Calculated properties

Al5As4Sb (space group Imm2), on the lattice of Ga5As4Sb by HSE06 => theoretical band-gap energy 1.56 eV
tetragonal Ag2ZnI4 (silver zinc iodide) (space group I-4, #82) by PBEsol => frequency of the lowest Γ-point optical mode (negative values denote imaginary frequencies) 31.01 1/cm, direction-averaged optical dielectric constant 5.194, static refractive index n(0) averaged over directions 2.279, extraordinary minus ordinary refractive index -0.023
Ti3Zn2Sn (space group P4/mmm) by HSE06 => compression modulus 113 GPa
hexagonal BaPdGa (space group P-6m2, #187) by PBEsol => electronic DOS in a window of about ±0.2 eV centered on the Fermi energy 0.789 states/eV per atom, average band velocity magnitude at EF 4.407 10⁵ m/s, Hill-averaged shear modulus GH 8.48 GPa, Young's modulus (Voigt–Reuss–Hill average) 24.13 GPa, elastic stiffness c11 79.35 GPa, elastic stiffness c12 70.56 GPa
orthorhombic YInOSe2 (space group Aem2, #39), on the lattice of LaInOSe2 by HSE06 => theoretical band-gap energy 1.80 eV
GeHfO3 (space group R3m) by PET-OMAD-S (machine-learned potential) => elastic stiffness c44 43.15 GPa, νH 0.329, longitudinal sound speed in the polycrystalline material 5.146 km/s, polycrystalline shear wave velocity 2.598 km/s, θD from elastic constants 361.3 K
monoclinic CaSnBr4 (space group C2/m, #12) by OFR2 => harmonic average of the effective mass of holes over crystal directions 0.786 m_0
trigonal Cd3Zn3SeTe5 (space group P3m1, #156) by LDA (remark: doubtful: it includes the strain energy of another functional's geometry) => formation enthalpy -0.35 eV/atom
manganese metagermanate ilmenite by PBEsol => maximum atom-resolved spin moment 4.137 μB [experimental value: ordered moment = 4.6 μB (for Mn, 4.2 K, time-of-flight neutron powder diffraction)]
orthorhombic VWS4 (space group Amm2, #38) by vdW-DF-cx => formation enthalpy -1.07 eV/atom
orthorhombic Ti3VSi4 (space group Pmmm, #47) by LDA => formation enthalpy -0.55 eV/atom
tetragonal LiZn2InO4 (space group I-42m, #121) by rMS-RPBEl => formation enthalpy -1.39 eV/atom
Ba2CaMgN8 (space group C2) by PET-OMat-S (machine-learned potential) => formation enthalpy -0.37 eV/atom
AlB2N3 (space group P-4m2), +0.5% biaxial strain in the (001) plane by HSE06 => theoretical band-gap energy 3.57 eV
Cs2MgC2O6 (space group R-3m) by HSE06 => theoretical Eg^dir 4.809 eV
RbSnInBr2Cl4 (space group C2) by HSE06 (remark: doubtful: the cell and its end members may not have kept one structure) => energy of mixing ΔE_mix (reference states: RbSnInCl6 and RbSnInBr6, both in space group P312) -0.139 meV per atom